DFT results

Tl2Hg3Se4 (C2/c) / HSE06 hybrid DFT / length of lattice vector a 12.570 angstrom / unit cell dimension b 6.890 angstrom / unit-cell edge length c 14.025 angstrom / interaxial angle β 112.59 degrees
AuI (P42/ncm, no. 138) / OFR2 / length of lattice vector a 4.240 angstrom / unit-cell edge length c 14.244 angstrom; vs lab value: a = 4.36 Å (AuI type, tetragonal)
Mg3B2O6 (Pnnm, no. 58) / PBE0 / length of lattice vector a 4.496 angstrom / unit cell dimension b 5.394 angstrom / unit-cell edge length c 8.416 angstrom; vs lab value: a = 4.497, b = 5.398, c = 8.416 Å (diffraction, on the paper's own axes)
L12 AlNi3 / r2SCAN meta-GGA / length of lattice vector a 3.526 angstrom; vs lab value: a = 3.566 Å (L1_2)
C15 Mo2Zr (Fd-3m, no. 227) / DFT (PBEsol) / length of lattice vector a 7.534 angstrom; vs lab value: a = 7.589 Å (C15 Laves, polycrystal, X-ray diffraction)
SbTeI (C2/m, no. 12) / RPBE (remark: it relaxed far from the starting structure) / length of lattice vector a 17.957 angstrom / unit cell dimension b 4.397 angstrom / unit-cell edge length c 11.353 angstrom / interaxial angle β 136.40 degrees; vs lab value: a = 13.698, b = 4.229, c = 9.191 Å (monoclinic, single crystal, single-crystal XRD, on the paper's own axes)
Cu3Ba2NaS5 (C2/m, no. 12) / r2SCAN meta-GGA / length of lattice vector a 16.522 angstrom / unit cell dimension b 5.526 angstrom / unit-cell edge length c 10.400 angstrom / interaxial angle β 98.46 degrees
hexagonal ReB2 (P63/mmc, no. 194) / r2SCANh / length of lattice vector a 2.894 angstrom / unit-cell edge length c 7.452 angstrom; vs lab value: a = 2.899 Å (hexagonal ReB2, synchrotron powder XRD)
Fe4PrP12 (Im-3, no. 204) / vdW-DF2 / length of lattice vector a 8.084 angstrom; vs lab value: a = 7.815 Å (X-ray diffraction)
Sn2P2Se6 (P21/c, no. 14) / AM05 / length of lattice vector a 6.802 angstrom / unit cell dimension b 7.741 angstrom / unit-cell edge length c 11.765 angstrom / interaxial angle β 124.78 degrees; vs lab value: a = 6.808, b = 7.682, c = 11.667 Å (single crystal, 293 K, single-crystal X-ray diffraction, on the paper's own axes)
In6S7 (P21/m, no. 11) / optB86b-vdW / length of lattice vector a 9.144 angstrom / unit cell dimension b 3.907 angstrom / unit-cell edge length c 17.206 angstrom / interaxial angle β 101.78 degrees; vs lab value: a = 9.09, b = 3.887 Å (crystal structure determination, on the paper's own axes)
KSbSe2 (P-1) / DFT-LDA / length of lattice vector a 6.257 angstrom / unit cell dimension b 6.242 angstrom / unit-cell edge length c 12.218 angstrom / unit cell angle ∠(b, c) 99.73 degrees / interaxial angle β 98.89 degrees / unit-cell parameter γ 102.81 degrees
Cr (Im-3m, no. 229) / r2SCAN+D4 / length of lattice vector a 2.948 angstrom; vs lab value: a = 2.885 Å (bcc)
Eu3Sb4S9 (Pnma, no. 62) / PBE0 / length of lattice vector a 16.565 angstrom / unit cell dimension b 3.961 angstrom / unit-cell edge length c 24.365 angstrom; vs lab value: a = 16.495, b = 4.031, c = 23.843 Å (diffraction, on the paper's own axes)
Sr2V3O18Se5 (Pnma, no. 62) / r2SCAN+U / length of lattice vector a 16.825 angstrom / unit cell dimension b 10.676 angstrom / unit-cell edge length c 9.076 angstrom; vs lab value: a = 16.921, b = 10.644, c = 9.059 Å (293 K, diffraction, on the paper's own axes)
fluorite-type LuH2 (Fm-3m) / HSEsol / length of lattice vector a 4.981 angstrom; vs lab value: a = 5.033 Å (cubic fluorite-type, powder)